Q: What does r²SCAN+D3(BJ) give for ordered In0.25Al0.75As [P2/m] (7.5 GPa)?
A: The electronic DOS in a window of about ±0.2 eV centered on the Fermi energy is 0.197 states/eV per atom.

Task: estimate the GGA-PBE result for La2Sc2PbSi [I4mm].
Answer: electronic DOS in a window of about ±0.2 eV centered on the Fermi energy 1.373 states/eV per atom

Task: estimate the rSCAN result for Pb4SiIBr3 [P-43m] (remark: doubtful).
Answer: electronic DOS in a window of about ±0.2 eV centered on the Fermi energy 0.240 states/eV per atom

Q: What does r²SCAN give for BaAl4 [I4/mmm] (+3% biaxial strain in the (001) plane)?
A: The electronic DOS in a window of about ±0.2 eV centered on the Fermi energy is 0.302 states/eV per atom, the E_strained − E_unstrained is 12.07 meV/atom and the mean in-plane normal stress in the tension-positive convention is 2.491 GPa.

Q: What does r²SCAN give for cubic FeLaO3?
A: The electronic DOS in a window of about ±0.2 eV centered on the Fermi energy is 0.300 states/eV per atom and the near-E_F spin polarization is -34.38 %.

Q: What does r²SCAN give for eta-InCu2 [P63/mmc]?
A: The electronic DOS in a window of about ±0.2 eV centered on the Fermi energy is 0.185 states/eV per atom.

Q: What does r²SCAN give for InNi2Ge [Fm-3m]?
A: The electronic DOS in a window of about ±0.2 eV centered on the Fermi energy is 0.357 states/eV per atom and the average Fermi velocity is 6.850 10⁵ m/s.

Q: What does r²SCAN give for CoP [P63/mmc]?
A: The electronic DOS in a window of about ±0.2 eV centered on the Fermi energy is 0.509 states/eV per atom, the average Fermi velocity is 5.378 10⁵ m/s and the ΔE (vs. Pnma phase) is 82.58 meV/atom.

Q: What does GGA-PBEsol give for PdGeO2 [R-3m]?
A: The electronic DOS in a window of about ±0.2 eV centered on the Fermi energy is 0.624 states/eV per atom and the average Fermi velocity is 2.490 10⁵ m/s.

Q: What does RPBE give for InB3N4 [P3m1]?
A: The electronic DOS in a window of about ±0.2 eV centered on the Fermi energy is 0.137 states/eV per atom.

Task: estimate the GGA-PBEsol result for an isolated sheet of GaSbTe3.
Answer: electronic DOS in a window of about ±0.2 eV centered on the Fermi energy 0.396 states/eV per atom

Task: estimate the GGA-PBE result for Co2Sr2O5 [P4/mmm] (magnetic ordering: ferromagnetic).
Answer: electronic DOS in a window of about ±0.2 eV centered on the Fermi energy 0.633 states/eV per atom, near-E_F spin polarization -86.80 % and highest spin magnetic moment among all atomic sites 2.155 μ_B
In the lab, SrCoO2.5 (Ima2) shows an ordered moment of 3.12 μB (for Co, give or take 0.13, the larger of two, on the octahedral site, at 10 K, by neutron diffraction, on a powder).

Task: estimate the r²SCAN result for D022 VNi3 [I4/mmm].
Answer: electronic DOS in a window of about ±0.2 eV centered on the Fermi energy 0.603 states/eV per atom and average Fermi velocity 2.940 10⁵ m/s

Task: estimate the DFT-LDA result for PbGe2 [P-3m1] (at the lattice parameters of SnGe2).
Answer: electronic DOS in a window of about ±0.2 eV centered on the Fermi energy 0.086 states/eV per atom

Q: What does GGA-PBE give for Zn5Ge [R32] (biaxial ε_∥ = +1.5%, (0001) plane)?
A: The electronic DOS in a window of about ±0.2 eV centered on the Fermi energy is 0.258 states/eV per atom and the mean in-plane normal stress in the tension-positive convention is 1.578 GPa.

Q: What does GFN1-xTB (tight binding) give for SnSi3C2Ge2 [Pmm2] (biaxial ε_∥ = +1%, (001) plane) (remark: doubtful: it relaxed to a cell whose proportions differ from the given one's by over 8%)?
A: The electronic DOS in a window of about ±0.2 eV centered on the Fermi energy is 0.204 states/eV per atom, the E_strained − E_unstrained is 1.678 meV/atom and the mean in-plane normal stress in the tension-positive convention is 1.624 GPa.

Q: What does GGA-PBE give for BiIn [P63/mmc]?
A: The electronic DOS in a window of about ±0.2 eV centered on the Fermi energy is 0.588 states/eV per atom.

Q: What does GGA-PBE give for AuCuO2 [R-3m] (6 GPa)?
A: The electronic DOS in a window of about ±0.2 eV centered on the Fermi energy is 0.912 states/eV per atom and the average Fermi velocity is 2.686 10⁵ m/s.

Task: estimate the WC result for TiNbSiGe [Pmmm] (10 GPa).
Answer: electronic DOS in a window of about ±0.2 eV centered on the Fermi energy 0.582 states/eV per atom and average Fermi velocity 4.711 10⁵ m/s

Task: estimate the GGA-PBEsol result for Al3GaNSb3 [Cm].
Answer: electronic DOS in a window of about ±0.2 eV centered on the Fermi energy 0.157 states/eV per atom

Q: What does DFT-LDA give for VTiN2 [Pmm2]?
A: The electronic DOS in a window of about ±0.2 eV centered on the Fermi energy is 0.753 states/eV per atom and the average Fermi velocity is 2.239 10⁵ m/s.

Q: What does GGA-PBEsol give for ReVNb2 [P2/m] (+2% [010] uniaxial strain, lateral dimensions fixed)?
A: The electronic DOS in a window of about ±0.2 eV centered on the Fermi energy is 0.787 states/eV per atom, the average Fermi velocity is 4.824 10⁵ m/s, the E_strained − E_unstrained is 6.826 meV/atom and the uniaxial normal stress (compression negative) is 6.724 GPa.

Q: What does r²SCAN give for NbCoSe4 [P-6m2]?
A: The electronic DOS in a window of about ±0.2 eV centered on the Fermi energy is 0.728 states/eV per atom.

Task: estimate the GGA-PBE result for CuSnPF [P4/mmm] (under +4.5% shear between [001] and [100]).
Answer: electronic DOS in a window of about ±0.2 eV centered on the Fermi energy 0.151 states/eV per atom, average Fermi velocity 11.76 10⁵ m/s, E_strained − E_unstrained 2.339 meV/atom and shear stress 0.932 GPa

Task: estimate the r²SCAN result for IrScKO4 [I4mm].
Answer: electronic DOS in a window of about ±0.2 eV centered on the Fermi energy 0.637 states/eV per atom

Q: What does GGA-PBE give for ScYSb4 [Amm2] (biaxially strained by -3.6% in the (100) plane, cell otherwise fixed)?
A: The electronic DOS in a window of about ±0.2 eV centered on the Fermi energy is 0.553 states/eV per atom.

Q: What does LAK give for ZrNbSrBaO6 [Pmmm]?
A: The electronic DOS in a window of about ±0.2 eV centered on the Fermi energy is 0.265 states/eV per atom.

Q: What does GGA-PBEsol give for TaZr4C5 [I4/mmm] (ε_[100] = -0.8%, uniaxial)?
A: The electronic DOS in a window of about ±0.2 eV centered on the Fermi energy is 0.203 states/eV per atom, the E_strained − E_unstrained is 1.103 meV/atom and the uniaxial normal stress (compression negative) is -3.465 GPa.

Q: What does DFT-LDA give for ZrTe3 [P21/m]?
A: The electronic DOS in a window of about ±0.2 eV centered on the Fermi energy is 0.329 states/eV per atom.

Q: What does RPBE give for TiSi [Cmmm]?
A: The electronic DOS in a window of about ±0.2 eV centered on the Fermi energy is 0.595 states/eV per atom.

Task: estimate the DFT-LDA result for GeTaCSn [P3m1].
Answer: electronic DOS in a window of about ±0.2 eV centered on the Fermi energy 0.460 states/eV per atom

Task: estimate the revTPSS result for TiN [Fm-3m] (at the lattice parameters of HfN).
Answer: electronic DOS in a window of about ±0.2 eV centered on the Fermi energy 0.542 states/eV per atom and average Fermi velocity 5.847 10⁵ m/s